First-principles data

[r2SCAN+rVV10] Cd4Se3S (space group #31): enthalpy of formation = -0.7 eV atom⁻¹
[PBEsol+U, on the structure from r2SCAN+U, of the electrons alone, at long wavelengths] Ra2MnTiO5 (space group #46): optical birefringence = 0.114, index of refraction (n) = 2.302
[r2SCAN+rVV10 with independent particles and HSE06's gap] ZnBe3Se4 (space group #215): Abbe number = 21.7
[strained cells' levels (r2SCAN, without spin-orbit coupling)] CaPo (space group #225): hole deformation potential = 0.6 eV
[DFT (r2SCAN)] Ti2SiAs3 (space group #115): enthalpy of formation = -0.7 eV atom⁻¹
[DFT (r2SCAN)] Zn2GeTe4 (space group #121): lattice thermal conductivity κa at 300 K from r2SCAN BTE calculations = 3.92 W/(m·K), κL along b at 300 K (r2SCAN, phonon BTE) = 3.92 W/(m·K), r2SCAN BTE lattice thermal conductivity along c at 300 K = 5.61 W/(m·K), phonon mean free path at which the normalized cumulative κL reaches 0.5 (BTE with r2SCAN, T = 300 K) = 90.0 nm, directionally averaged lattice thermal conductivity κl at 300 K for a monoisotopic composition (Peierls–Boltzmann equation, r2SCAN) = 4.58 W/(m·K), 4-phonon to total scattering rate ratio for heat-carrying modes (phonon BTE, r2SCAN, 300 K) = 9.4 %
[DFT (r2SCAN)] SrLaMgRuO6 (space group P21): modulus of elasticity in shear = 79 GPa, Young's modulus = 201 GPa
[Boltzmann equation in the hybrid HSE06, with Ge's mass set to 28.1] Ni2GeO4 (space group #227), temperature: 300, mass of: Ge, mass: 28.1: HSE06-BTE average phonon linewidth normalized by frequency at 300 K with mass substitution on one element = 1.04 %, κC/(κP + κC) at T = 300 K (phonon BTE, HSE06, mass substitution on one element) = 1.54 %, four-phonon scattering fraction for heat-carrying phonons at 300 K (BTE, HSE06, one element's mass changed) = 3.3 %, κL-weighted median phonon MFP at 300 K (HSE06 BTE, one element's atomic mass modified) = 166.7 nm
[hybrid DFT (HSE06)] defect chalcopyrite MnGa2S4: theoretical band gap Eg = 3.6 eV [observed: band gap = 3.47 eV (single crystal, in the basal plane, spectroscopic ellipsometry)]
[DFT (r2SCAN)] Sc2NbN3 (space group #164): bulk modulus B0 = 250 GPa
[DFT (r2SCAN)] RbZnAuS2 (space group #66), temperature: 300: r2SCAN BTE lattice thermal conductivity along c at 300 K = 1.15 W/(m·K)
[DFT (r2SCAN)] Dy2MgSi2 (space group #127) (remark: 4f levels left out): theoretical band gap Eg = 0.0 eV